Simulation summary

Compound & Space group & Case & Theory & Remark & Result & experimental value \\
\hline
Mn4RuAl5 & Pmmm & - & r²SCAN & - & mean atomic volume 13.7 Å3/atom & - \\
InVO4 & Cmcm & - & r2SCAN, Reuss's bound at 300 K & - & bulk modulus in the Reuss approximation at T = 300 K from the r2SCAN meta-GGA 80.0 GPa & bulk modulus = 69 GPa (powder, synchrotron X-ray diffraction in a diamond-anvil cell) \\
SrPdTeO$_6$ & P$\bar{3}$1c & temperature: 300 & r2SCAN+rVV10 & - & κ$_L$,c(300 K) from DFT (r2SCAN) + phonon BTE 4.85 W m⁻¹ K⁻¹ & - \\
CuGa$_2$AsS$_2$ & I$\bar{4}$m2 & - & r²SCAN & - & largest principal value of the r2SCAN BTE lattice thermal conductivity tensor at 300 K 11.47 W m⁻¹ K⁻¹ & - \\
ZnF2 & Pbcn & - & derived from first-order quasi-harmonic phonons in HSE06 (with r2SCAN's k-mesh correction) & - & mean linear CTE mismatch with 17 × 10⁻⁶/K at 300 K (HSE06) 5.53 ×10⁻⁶ K⁻¹ & - \\
Sr$_2$CuGaO$_3$S & P4/nmm & - & perturbation theory (r2SCAN) & - & high-frequency dielectric constant used as input to AMSET 4.9 & - \\
CuGa3As2Te2 & P-4m2 & - & HSE & - & mean atomic volume 25.2 Å3/atom & - \\
AlSiCN & Pmn2$_1$ & temperature: 600, bands: hse06, carriers: holes, doping: 19 & derived from AMSET without the carriers' screening of phonons (r2SCAN's bands fitted to HSE06's, with spin-orbit coupling), and from the phonons' Boltzmann equation (r2SCAN) & - & ZT_max (p-type, T = 600 K, κ$_{ph}$ scaled from 300 K) 0.0033 & - \\
magnesium indium sulfide (MgIn$_2$S$_4$) & P4$_1$22 & (001) facet & r2SCAN+rVV10 & - & surface energy σ 0.70 J/m^2 & - \\
β-germanium disulfide & P2$_1$/c & - & HSE06, with r2SCAN's spin-orbit correction & - & calculated photodiode band gap 3.47 eV & - \\
Ni$_2$Mo$_3$O$_8$ & P6$_3$mc & - & r2SCAN+U & - & B$_0$ 193 GPa & - \\
Ga$_2$Al$_4$O$_9$ & C2/m & (100) facet & r²SCAN & - & E$_{vac}$ − E$_{VBM}$ 7.10 eV & - \\
Ba3MoO6 & P21/c & (001) surface & r²SCAN & - & surface energy σ 0.62 J/m^2 & - \\
CoRu & Pmma & double counting: fixed, bands: pbesol, kelvin: 600 & PBEsol+DMFT at 600 K with a fixed double counting & with mostly assumed scattering & paramagnetic PF (DMFT, 600 K) 2.7 μW/(cm K²); electronic thermal conductivity κ$_e$ in the paramagnetic state at 600 K from DMFT 58.2 W m⁻¹ K⁻¹ & - \\
InAl$_2$N$_3$ & Cmc2$_1$ & - & HSEsol & - & net magnetic moment μ 0.00 μ_B/atom & - \\
Y$_8$TiN$_6$ & R$\bar{3}$ & gap: HSE06, wavelength: 365, period: 100, width: 30, height: 150 & Meep, on PBEsol & - & wire grid polarizer contrast ratio at 365 nm 11.9 dB; TM transmittance of the wire-grid polarizer at 365 nm 71 % & - \\
Mg2ZnN2 & I4/mmm & - & HSE & - & calculated energy gap 2.50 eV & - \\
Ba$_2$Zn$_2$Sb$_2$O & P6$_3$/mmc & temperature: 600, bands: hse06, carriers: holes, doping: 19 & r2SCAN's bands fitted to HSE06's (without spin-orbit coupling) & - & HSE06 band gap of the band structure used 1.10 eV & - \\
Nd$_2$BiSb & R$\bar{3}$m & - & r2SCAN, with independent particles & - & extinction coefficient κ of the film at a wavelength of 248 nm 2.43; index of refraction of the film at 248 nm 1.98 & - \\
GdFeO3 & Pnma & - & r2SCAN+U & the magnetic order is undecided & maximum local moment m$_{max}$ 6.85 μB; saturation magnetization 0.00 T; magnetic energy difference ΔE = E$_{other}$ − E$_{FM}$ (lowest-energy other order) -113 meV per magnetic atom & saturation magnetisation = 0.00942 T (orthoferrite, weak net moment of canted antiferromagnet) \\
YNiIr$_2$Si$_2$ & Imma & - & r²SCAN & - & ΔE$_f$ -0.97 eV/atom & - \\
Sr5Ta2O10 & Cmc21 & (111) surface & r²SCAN & perhaps lowered by a distortion & surface energy σ 0.90 J/m^2 & - \\
Tm$_5$S$_7$ & C2/m & - & r2SCAN+rVV10 & - & shear modulus 47 GPa; E 120 GPa & - \\
Sr$_4$SnN$_4$ & P$\bar{1}$ & - & r2SCAN+rVV10 & - & mean atomic volume 19.1 Å3/atom & - \\
TiFe$_7$ & Pmmm & - & r²SCAN & - & mean atomic volume 12.1 Å3/atom & - \\
MgMnTe2 & P-4m2 & - & r²SCAN & - & mean atomic volume 32.7 Å3/atom & - \\
Sc$_4$HfN$_5$ & R$\bar{3}$m & - & r²SCAN & - & B$_0$ 224 GPa & - \\
La4PdCu3 & Pmm2 & - & r²SCAN & - & mean atomic volume 25.3 Å3/atom & - \\
MgZnSe$_2$ & Pmn2$_1$ & - & HSE & - & calculated direct band gap 2.98 eV; calculated SOC-corrected band gap 2.86 eV & - \\
LiNiSn$_2$ & R3m & - & r²SCAN & - & current spin polarization P (majority minus minority) 0.00 %; smallest unscreened plasma frequency for any polarisation direction 5.48 eV; highest Drude plasma frequency along any direction 5.99 eV; ρ$_{0λ}$ 14.2 10⁻¹⁶ Ω m²; ρ × λ (best axis) 13.5 10⁻¹⁶ Ω m²; worst-axis ρλ product 15.9 10⁻¹⁶ Ω m² & - \\
Lu$_3$Ga$_5$O$_{12}$ garnet & - & - & r²SCAN & - & energy separation to the next conduction band at the CBM 1.59 eV; minimum VB1–VB2 splitting over states near the VBM 0.00 eV; minimum eigenvalue of the hole effective-mass tensor 5.31 m₀; largest principal effective mass of holes 5.31 m₀; energy separation between the VBM and the opposite-spin valence band edge 0.00 eV; separation ΔE between the top valence band and the next lower band at the hole band edge 0.00 eV & - \\
ZrSi2-type LuGe$_2$ & - & - & r²SCAN & - & mean atomic volume 20.1 Å3/atom & - \\